First-principles data

hexagonal Sr-Pd compound SrPd5 (P6/mmm); PBEsol; net magnetic moment 0.0 μB per atom
hexagonal rubidium magnesium chloride (P6_3/mmc); HSE06; calculated band gap 6.5 eV
tetragonal KLi2PS4 (I-42m); r²SCAN+rVV10; net magnetic moment 0.0 μB per atom
ZrMo2Al4 (I4/mmm); r2SCAN; volume 16 Å³ per atom
trigonal Li2TiN2 (lithium titanium nitride) (P-3m1); r2SCAN; volume 9 Å³ per atom
orthorhombic Y2AuSe (yttrium gold selenide) (Cmcm); r2SCAN; volume 24 Å³ per atom
cubic Zr-Au-In compound ZrAuIn(111) surface (F-43m); r2SCAN (remark: may be polar); surface energy 1.5 J/m²
Sm2Cu2Tl (P4/mbm); r2SCAN; formation energy -0.3 eV per atom
Bi12SnO20 (I23), interstitial Fe; r²SCAN, against HSE06's band edges; defect's donor level, below the conduction-band bottom 0.81 eV; defect's acceptor level, above the valence-band top 2.71 eV; defect's deepest level, from the nearer band edge 1.73 eV
cubic ZnCoAl4O8 (zinc cobalt aluminum oxide) (F-43m); r²SCAN+U; bulk modulus 212 GPa
trigonal Sb4Te7Zn (P-3m1); the study of doping limits (r²SCAN+rVV10, against HSE06's band edges); n-type doping limit below the conduction-band bottom 0.49 eV
monoclinic PbBi11F36 (lead bismuth fluoride) (C2); r²SCAN0; calculated least direct gap 3.45 eV; density 8.64 g/cm³; energy above competing phases 27 meV/atom
monoclinic CO48Pb7Ti16 (C2/m); B3LYP; calculated band gap 2.5 eV
monoclinic AgAuS2 (silver gold sulfide) (C2/m); r2SCAN; formation energy -0.1 eV per atom
trigonal zinc diarsenide (P-3m1); r²SCAN+rVV10; net magnetic moment 0.0 μB per atom
α-hafnium(10-10) surface; r2SCAN; surface energy 2.1 J/m²
PbSc2Se4 (Pnma); HSE06; calculated least direct gap 2.20 eV; calculated band gap with spin-orbit coupling 1.74 eV
hexagonal C2Hf3Si(20-21) surface (P6_3/mmc); r2SCAN; surface energy 2.2 J/m²
3C-silicon carbide (F-43m); HISS; calculated band gap by HISS 2.75 eV; calculated excess of the least direct gap over the band gap by HISS 3.70 eV [experiment: band gap = 2.42 eV (cubic)]
monoclinic As2Ba2Ge(110) surface (P2_1/c); r²SCAN+rVV10; surface energy 0.6 J/m²
fluorite-type nickel disilicide, neutral nickel vacancy (V_Ni), Ni-rich conditions; r2SCAN; formation energy 2.6 eV
cubic lutetium gallium garnet (Ia-3d), interstitial zinc atom (Zn_i); r²SCAN, against HSE06's band edges; defect's deepest level, from the nearer band edge 1.22 eV
BaPdIn2Ge (I4mm); r2SCAN; volume 25 Å³ per atom
tetragonal iron monoaluminide (P4/mmm); r2SCAN; volume 13 Å³ per atom [experiment: FeAl (Pm-3m): volume = 12.32 Å³/atom (diffraction)]
tetragonal BiLaOSe2 (P4/nmm); optB86b-vdW; density 6.93 g/cm³; energy above competing phases 7 meV/atom
Cd3PCl3 (P-3m1); DD-RSH-CAM with spin-orbit coupling; calculated excess of the least direct gap over the band gap by DD-RSH-CAM 0.15 eV
Ga2Se3 (R-3m); r²SCAN+rVV10; volume 22 Å³ per atom [experiment: Ga2Se3 (Cc): volume = 24.56 Å³/atom (diffraction)]
trigonal CO2Ti6(0001) surface (P-31m); r2SCAN; work function 4.0 eV
rhombohedral O21Si6Sr7Zr(01-12) surface (R-3); r2SCAN; surface energy 1.2 J/m²
cubic La4Re6O19 (lanthanum rhenium oxide) (I23); r2SCAN; volume 13 Å³ per atom
orthorhombic SrMg2O3 (strontium magnesium oxide) (Immm); r2SCAN; volume 12 Å³ per atom
orthorhombic PbLaCuS3 (lead lanthanum copper sulfide) (Pnma); r2SCAN; net magnetic moment 0.0 μB per atom